{"compound": "Co3Pt2Ni3", "space_group": "#115", "method": "DFT-PBEsol", "lattice constant a [Å]": 3.616, "lattice constant c [Å]": 7.169}
{"compound": "cubic La2O3", "space_group": "Ia-3", "system": "Mo substituting for La (site 1 of 2), 1 in 16", "method": "DFT (r2SCAN)", "lattice constant a [Å]": 11.28, "mean distance from the doped site to its 6 nearest neighbours [Å]": 2.213, "change in volume per atom [%]": -2.577}
{"compound": "TlNO2", "space_group": "#152", "measured": "a = 5.549, c = 7.323 Å (neutron powder diffraction); TlNO2 (CsCl type, Pm-3m): density = 5.7 g/cm³ (single crystal, displacement in xylene)", "method": "DFT (r2SCAN)", "lattice constant a [Å]": 5.552, "lattice constant c [Å]": 7.327, "density [g/cm³]": 6.378, "mean distance to the nearest neighbour [Å]": 1.660, "mean distance from Tl to its 10 nearest neighbours [Å]": 3.059}
{"compound": "Ta2Se", "space_group": "#129", "system": "Lu(Ta) (14-fold site), substitution level 1/16", "method": "r2SCAN+D3(BJ)", "lattice constant a [Å]": 3.373, "lattice constant c [Å]": 9.970, "mean distance from the doped site to its 14 nearest neighbours [Å]": 3.064, "change in volume per atom [%]": 1.171}
{"compound": "CaCu2Sb2O4Se2", "space_group": "P-1", "system": "P substituting for Se, 1 in 8", "method": "r2SCAN+D3(BJ)", "lattice constant a [Å]": 3.727, "lattice constant b [Å]": 3.727, "lattice constant c [Å]": 13.01, "mean distance from the doped site to its 4 nearest neighbours [Å]": 2.260, "change in volume per atom [%]": -0.300}
{"compound": "MgNi2IrO6", "space_group": "#146", "system": "Pt(Ni) (site 1 of 2), substitution level 1/8", "method": "DFT (r2SCAN)", "lattice constant a [Å]": 5.060, "lattice constant c [Å]": 13.66, "mean distance from the doped site to its 6 nearest neighbours [Å]": 2.022, "change in volume per atom [%]": 1.727}
{"compound": "TaNbCu3Al3", "space_group": "P4mm", "system": "Co substituting for Cu (next to 2 Al, 6 Cu, 2 Nb and 2 Ta), 1 in 12", "method": "DFT (r2SCAN)", "lattice constant a [Å]": 3.843, "lattice constant c [Å]": 7.898, "mean distance from the doped site to its 12 nearest neighbours [Å]": 2.634, "change in volume per atom [%]": -0.406}
{"compound": "Pb5SSe2Te2", "space_group": "Immm", "method": "hybrid DFT (HSE06)", "lattice constant a [Å]": 4.427, "lattice constant b [Å]": 6.299, "lattice constant c [Å]": 22.18, "density [g/cm³]": 7.954, "mean distance to the nearest neighbour [Å]": 3.077, "shortest distance between two atoms [Å]": 3.032}
{"compound": "ordered Hf0.5Ti0.5Te2", "space_group": "#10", "system": "Lu(Hf), substitution level 1/4", "method": "r2SCAN+D3(BJ)", "lattice constant a [Å]": 6.618, "lattice constant b [Å]": 3.909, "lattice constant c [Å]": 6.771, "mean distance from the doped site to its 6 nearest neighbours [Å]": 2.945, "change in volume per atom [%]": 0.998}
{"compound": "Rb2SnSb2", "space_group": "#15", "system": "S(Sb), substitution level 1/12", "method": "hybrid DFT (HSE06)", "lattice constant a [Å]": 10.80, "lattice constant b [Å]": 14.81, "lattice constant c [Å]": 7.543, "mean distance from the doped site to its 2 nearest neighbours [Å]": 2.916, "change in volume per atom [%]": -1.071}
{"compound": "V7Al", "space_group": "R-3m", "system": "Ga substituting for Al, 1 in 4", "method": "DFT (r2SCAN)", "lattice constant a [Å]": 8.511, "lattice constant c [Å]": 10.32, "mean distance from the doped site to its 14 nearest neighbours [Å]": 2.799, "change in volume per atom [%]": -0.184}
{"compound": "WRu3CoSi5", "space_group": "#99", "method": "DFT (r2SCAN)", "lattice constant a [Å]": 2.911, "lattice constant c [Å]": 14.52}
{"compound": "Sc5Ga2Si", "space_group": "#69", "method": "DFT (r2SCAN)", "lattice constant a [Å]": 10.16, "lattice constant b [Å]": 10.16, "lattice constant c [Å]": 12.56}
{"compound": "Sr4Hf3ZrO12", "space_group": "#2", "system": "N(O) (site 6 of 6), substitution level 1/24", "method": "hybrid DFT (HSE06)", "lattice constant a [Å]": 5.765, "lattice constant b [Å]": 5.803, "lattice constant c [Å]": 8.228, "mean distance from the doped site to its 2 nearest neighbours [Å]": 2.156, "change in volume per atom [%]": 0.587}
{"compound": "Ti2MoNi", "space_group": "P4/mmm", "method": "DFT (r2SCAN)", "lattice constant a [Å]": 3.112, "lattice constant c [Å]": 6.019, "density [g/cm³]": 7.131, "mean distance to the nearest neighbour [Å]": 2.662, "shortest distance between two atoms [Å]": 2.658}
{"compound": "SrIr2O6", "space_group": "#162", "system": "Rh(Ir), substitution level 1/6", "method": "DFT (r2SCAN)", "remark": "doubtful", "lattice constant a [Å]": 5.287, "lattice constant c [Å]": 5.224, "mean distance from the doped site to its 6 nearest neighbours [Å]": 1.978, "change in volume per atom [%]": -0.243}